tetragonal ZnTiZr4 [P4/mmm]
functional: PET-OMat-S (machine-learned potential)
remark: without LO-TO splitting
highest-frequency Γ mode without LO–TO splitting: 202 cm-1

orthorhombic AlCuZn [Ama2], in the AuCuAl lattice
functional: DFT-r2SCAN
mean distance to the closest neighbouring atom: 2.632 Å
mean distance d_avg of the 12 nearest atoms from the Zn site: 2.735 Å

Ba3Mn2O5 [Immm]
functional: DFT-r2SCAN
remark: not the ground state
heat of formation: -2.48 eV/atom

orthorhombic Ga3AlZn4La2 [C222]
functional: DFT-PBEsol
remark: doubtful
DOS within ~0.2 eV of EF: 0.346 states/eV per atom

orthorhombic LaCaSi2 [Pmc21]
functional: DFT-r2SCAN
lattice constant a: 3.946 Å
lattice parameter b: 5.922 Å
cell length c: 8.471 Å
density ρ: 3.945 g/cm3
mean distance to the closest neighbouring atom: 2.799 Å

tetragonal Co2MnMg [P4/mmm], (001) in-plane biaxial strain of -2.25%
functional: DFT-r2SCAN
volume per atom: 12.2 Å^3/atom

rhombohedral GaIn3Sc3N7 [R3m], (0001) in-plane biaxial strain of -1%
functional: DFT-PBEsol
lowest zone-center optical phonon frequency (negative if imaginary): 66.70 cm-1

cubic Ru [Fm-3m]
functional: DFT-r2SCAN
DOS within ~0.4 eV of EF: 1.073 states/eV per atom
VRH shear modulus G: 191.4 GPa
Hill-averaged Young's modulus: 482.2 GPa
elastic modulus C11: 504.1 GPa
elastic modulus C12: 249.8 GPa
elastic modulus C44: 251.7 GPa
experiment: Ru (P63/mmc): shear modulus 175 GPa (298 K); Ru (hcp, P63/mmc): Young's modulus 414 GPa (293 K, static)

orthorhombic InAl3P3As [Pmm2]
functional: HSE12
calculated Eg (direct): 2.496 eV

LuCu4Ga [Cmmm]
functional: DFT-r2SCAN
volume per atom: 14.6 Å^3/atom

calcium ferrite-type In2SrO4, (010) in-plane biaxial strain of -3%
functional: DFT-r2SCAN
remark: without LO-TO splitting
highest-frequency Γ mode without LO–TO splitting: 635 cm-1

AcSCl [F-43m], +1% biaxial strain in the (111) plane
functional: PET-OMat-S (machine-learned potential)
remark: without LO-TO splitting
highest-frequency Γ mode without LO–TO splitting: 209 cm-1

monoclinic Cu3TaTi2 [P2/m]
functional: DFT-PBEsol
remark: without LO-TO splitting
highest-frequency Γ mode without LO–TO splitting: 239 cm-1

orthorhombic YOF [Pnma]
functional: DFT-PBEsol
calculated bandgap energy: 5.57 eV
experiment: YOF (R-3m): band gap 7.2 eV (powder)

monoclinic WMgO4 [P21/c]
functional: DFT-HSE06
calculated Eg (direct): 6.675 eV
experiment: WMgO4 (wolframite, monoclinic, P2/c): band gap 4.06 eV

trigonal Pb3S2Se [P-3m1]
functional: DFT-HSE06
remark: doubtful
electron band mass: 0.16 m_e

PtRh4Ti5 [P4/mmm]
functional: PET-OMat-S (machine-learned potential)
remark: without LO-TO splitting
highest-frequency Γ mode without LO–TO splitting: 266 cm-1

rhombohedral ZnK2GeCl6 [R3], (10-10) in-plane biaxial strain of -1.5%
functional: DFT-PBEsol
volume per atom: 30.4 Å^3/atom

rock-salt CrC, (110) in-plane biaxial strain of -0.8%
functional: PET-OMat-S (machine-learned potential)
remark: without LO-TO splitting
highest-frequency Γ mode without LO–TO splitting: 450 cm-1

rhombohedral GeBi2Te4 [R-3m]
functional: rVV10
volume per atom: 33.9 Å^3/atom
experiment: volume 29.61 Å³/atom (diffraction)

orthorhombic Bi4CaSr3K2Rb2 [Fmm2], in the Rb2K2Sr3CaSb4 lattice
functional: DFT-r2SCAN
mean distance to the closest neighbouring atom: 3.371 Å
d_avg (Bi site to first-shell neighbours): 3.466 Å

orthorhombic AlGa5P6 [C222]
functional: DFT-r2SCAN
density ρ: 3.825 g/cm3
mean distance to the closest neighbouring atom: 2.362 Å
lattice constant a: 5.457 Å
lattice parameter b: 16.37 Å
cell length c: 5.457 Å
mean distance d_avg of the 4 nearest atoms from the P site: 2.363 Å

trigonal PbHfSe3Te [P3m1]
functional: rVV10
heat of formation: -0.51 eV/atom

tetragonal CuZn4 [I4/mmm], in the Pt4Cu lattice
functional: DFT-r2SCAN
DOS within ~0.2 eV of EF: 0.273 states/eV per atom

tetragonal ZnVSe2 [P-4m2], in the VMnSe2 lattice
functional: rVV10
net magnetization: 0.00 μB/atom

tetragonal CdSiN2 [I-42d], under 15 GPa pressure
functional: vdW-DF
volume per atom: 11.6 Å^3/atom

tetragonal AuNiZr2 [P4mm]
functional: SevenNet-0 (machine-learned potential)
remark: without LO-TO splitting
highest-frequency Γ mode without LO–TO splitting: 180 cm-1

InGa4N2As3 [R3m]
functional: DFT-PBEsol
volume per atom: 18.8 Å^3/atom

monoclinic AlTlCl2F4 [C2/m]
functional: DFT-PBEsol
heat of formation: -2.14 eV/atom

Nb5MoCN5 [P3m1]
functional: DFT-PBEsol
remark: without LO-TO splitting
highest-frequency Γ mode without LO–TO splitting: 688 cm-1

rhombohedral Cd7S6Se [R3m]
functional: PBEsol+D3(BJ)
mh* (harmonic average over directions): 0.362 m_e

hexagonal CoMnGe [P63/mmc], +2.4% (10-10) biaxial strain, out-of-plane dimension fixed
functional: DFT-r2SCAN
mean distance to the closest neighbouring atom: 2.476 Å
distance from germanium to the closest atom in its first coordination shell: 2.360 Å
maximum distance from Ge to its first-shell neighbors: 2.757 Å